Computed values

Q: What does r²SCAN give for the (103) surface of LiBaAlAs2 (space group Fddd)?
A: The surface energy is 0.52 J/m2.

Q: What does r²SCAN give for Zr31N32 (space group Pm-3m)?
A: The bulk modulus is 257 GPa.

Task: estimate the r²SCAN result for Sc2Mg2Pt3 (space group I4/mmm).
Answer: formation energy -1.05 eV/atom

Q: What does r2SCAN+rVV10 give for SiB5CP5(01-18) (space group P3m1, No. 156) (remark: may be polar)?
A: The surface energy is 2.33 J/m2.

Q: What does HSE06 give for β-molybdenum trioxide?
A: The formation energy is -1.87 eV/atom.
Experimentally, MoO3 (Pnma) has a formation enthalpy of -745.3 kJ/mol (298 K, Kubaschewski thermochemical tables).

Q: What does HSE06 give for KLiMgSiTe4 (space group I-4, No. 82)?
A: The magnetic moment is 0.00 μB/atom.

Task: estimate the r2SCAN+U+rVV10 result for KCu6O8 (space group C2/m, No. 12).
Answer: bulk modulus 49 GPa

Task: estimate the r²SCAN result for Sc2Ti2ON2 (space group R-3m, No. 166).
Answer: formation energy -2.18 eV/atom

Q: What does r2SCAN+rVV10 give for Zn3In3As4Te2(001) (space group P-4m2, No. 115)?
A: The work function is 5.78 eV.

Task: estimate the r²SCAN result for ordered InAs0.5P0.5 (space group I-42d, No. 122).
Answer: shear modulus 32 GPa and Young's modulus 81 GPa

Task: estimate the r2SCAN+U+rVV10 result for Cu2O (cuprous oxide) (space group Pn-3m, No. 224).
Answer: formation energy -0.56 eV/atom
Experiment gives it a formation enthalpy of -170.8 kJ/mol (298 K).

Q: What does r²SCAN give for MoAl3 (space group Immm)?
A: The shear modulus is 97 GPa and the Young's modulus is 239 GPa.

Task: estimate the r²SCAN result for RaSc2O4 (space group P2_1, No. 4).
Answer: hole self-trapping energy 0.73 eV and depth of the self-trapped hole's level 1.82 eV

Task: estimate the r²SCAN result for ZrNbNi6(0001) (space group P-6m2, No. 187) (without spin polarization).
Answer: surface energy 2.19 J/m2

Task: estimate the HSE06 result for Zn2Ge3O8 (space group P4_332, No. 212).
Answer: magnetic moment 0.00 μB/atom

Task: estimate the r2SCAN+rVV10 result for SnMoO4F2 (space group P-1, No. 2).
Answer: density 5.29 g/cm³, energy above competing phases 26 meV/atom and cohesive energy 5.03 eV/atom

Q: What does HSE06 give for ordered Cd0.25Zn0.75SnN2 (space group P-4m2, No. 115)?
A: The calculated band gap with spin-orbit coupling is 0.91 eV.

Task: estimate the r²SCAN result for Ba3MgSi2O8 (space group P-3m1, No. 164).
Answer: density 5.18 g/cm³, energy above competing phases 6 meV/atom and cohesive energy 6.05 eV/atom

Q: What does r²SCAN give for ScHf2NbC3N (space group Pmma, No. 51)?
A: The magnetic moment is 0.00 μB/atom.

Q: What does HSE06 give for B2AsP (space group P-4m2, No. 115)?
A: The volume is 12.5 Å³/atom.

Task: estimate the r²SCAN result for ScIr6Cu (space group Fm-3m).
Answer: volume 14.4 Å³/atom

Q: What does r2SCAN+rVV10 give for Mg3ZnIn8S16 (space group P2/m)?
A: The magnetic moment is 0.00 μB/atom.

Task: estimate the r2SCAN+rVV10 result for Hg2ZnTeSe2 (space group I-4m2, No. 119).
Answer: magnetic moment 0.00 μB/atom

Q: What does HSE06 give for KBiO3 (potassium bismuthate) (space group Fd-3m, No. 227)?
A: The calculated least direct gap is 1.09 eV and the calculated band gap with spin-orbit coupling is 1.08 eV.
As measured, KBiO3 (phase not stated) has a band gap of 2.04 eV.